| formula | space group | case | functional | remark | result | experiment |
|---|---|---|---|---|---|---|
| ordered CdSe0.75Te0.25 | #8 | +2.4% biaxial strain in the (100) plane | Stillinger-Weber (force field) | - | atomic volume 30.1 A^3/atom | - |
| Hg3Zn5S7Se | P3m1 | - | GLLB-SC | - | CBM effective mass 0.13 mₑ | - |
| Zr2Nb2Ge3 | #12 | - | SG4 | doubtful: it includes the strain energy of another functional's geometry | enthalpy of formation -0.54 eV per atom | - |
| Al7P6Sb | #8 | - | DFT-PBEsol | - | calculated energy gap 0.48 eV | - |
| LaZnGa | #74 | - | DFT-PBEsol | - | S-wave velocity of the polycrystalline material 2.286 km/s; elastic Debye temperature θ_D 277.2 K | - |
| ordered GaSe0.5S0.5 | #160 | -1% biaxial strain in the (0001) plane | PET-OMat-S+D3(BJ) (machine-learned potential) | - | E_strain 1.871 meV per atom; mean in-plane stress σ_∥ (positive = tensile) -1.351 GPa | - |
| Ba2Lu2O5 | #46 | +0.75% biaxial strain in the (100) plane | DFT-PBEsol | - | atomic volume 17.6 A^3/atom | - |
| PbCd3S3Se | #160 | - | N12 | - | atomic volume 27.9 A^3/atom | - |
| CoRu | #164 | - | DFT-PBEsol | - | average DOS within approximately ±0.4 eV of the Fermi level 1.620 states/eV per atom; spin polarization near the Fermi level -31.67 % | - |
| TiCo5Al4 | #123 | - | DFT (LDA) | - | average DOS within approximately ±0.2 eV of the Fermi level 0.657 states/eV per atom; maximum spin magnetic moment on a single atom 0.000 μB | - |
| KNp2Te6 | #71 | +2% biaxial strain in the (001) plane | vdW-DF2 | doubtful: the k-mesh, or the interpolation on it, may be too coarse | magnetic moment 0.70 μB per atom | - |
| ordered GaP0.4As0.2Sb0.4 | #119 | -1% biaxial strain in the (001) plane | PET-MAD-S 1.6 (machine-learned potential) | - | E_strain 1.577 meV per atom; mean in-plane stress σ_∥ (positive = tensile) -1.062 GPa | - |
| Nb2MoO8 | #35 | at 5 GPa | DFT-r2SCAN | - | CBM effective mass 1.46 mₑ | - |
| Pd3IrTe6 | Cm | - | DFT (LDA) | doubtful: it includes the strain energy of another functional's geometry | enthalpy of formation -0.18 eV per atom | - |
| TlTaO4 | #13 | - | DFT-PBEsol | doubtful | hole conductivity effective mass (directional harmonic mean) 0.946 mₑ | - |
| LaSiO | #166 | - | TM | - | enthalpy of formation -2.19 eV per atom | - |
| BaLaFe4O7 | #82 | - | DFT-HSE06 | - | maximum spin magnetic moment on a single atom 3.774 μB | - |
| Ca3Ag2Sn2As4 | #164 | +1% biaxial strain in the (0001) plane | vdW-DF3-opt2 | - | calculated energy gap 0.00 eV | - |
| MnPt2Ni3 | Pmmm | at 8 GPa | DFT-r2SCAN | - | magnetic moment 1.07 μB per atom | - |
| CaZnCdSeO6 | #146 | - | DFT-r2SCAN | - | enthalpy of formation -1.52 eV per atom | - |
| Y3Sc3B2N8 | #160 | - | DFT-PBEsol | - | atomic volume 10.8 A^3/atom | - |
| OsF2I2 | #65 | - | vdW-DF2 | - | maximum spin magnetic moment on a single atom 1.354 μB | - |
| Ni2In-type Cu2In | - | - | vdW-DF-C09 | doubtful: it includes the strain energy of another functional's geometry | enthalpy of formation 0.10 eV per atom | formation enthalpy = -24 kJ/mol (η) |
| Mg14Si5O24 | #55 | +1% biaxial strain in the (001) plane | DFT-HSE06 | - | longest center-to-vertex distance in the Mg coordination polyhedron 2.261 angstrom; ε_⊥ (normal to the (001) plane) -0.534 % | - |
| LiPtPd2 | P4/mmm | - | LDA+SOC | doubtful: it includes the strain energy of another functional's geometry | enthalpy of formation -0.29 eV per atom | - |
| ordered CuS0.5Te0.5 | #160 | at 4.5 GPa | DFT-r2SCAN | - | atomic volume 19.5 A^3/atom | - |
| RhGe2 | Fm-3m | - | vdW-DF3-opt2 | - | K_0 132 GPa | - |
| K2TiFCl4 | #123 | - | DFT-HSE06 | - | maximum spin magnetic moment on a single atom 0.883 μB | - |
| VCo3 | Pm-3m | +1.6% biaxial strain in the (001) plane | DFT-r2SCAN | - | atomic volume 10.7 A^3/atom | unstrained VCo3 (P6/mmm): volume = 11.21 Å³/atom (diffraction) |
| SrLiTeF | #129 | - | DFT-PBEsol | - | lowest optical phonon frequency at Γ (imaginary shown as negative) 76.11 cm-1 | - |
| YbHg2P2 | #164 | - | DFT-PBEsol | doubtful | average distance from each atom to its closest neighbor 2.655 angstrom; unit-cell edge length c 6.739 angstrom | - |
| ScHf2VC4 | P2/m | -4.5% biaxial strain in the (010) plane | mBEEF | - | average DOS within approximately ±0.2 eV of the Fermi level 0.175 states/eV per atom | - |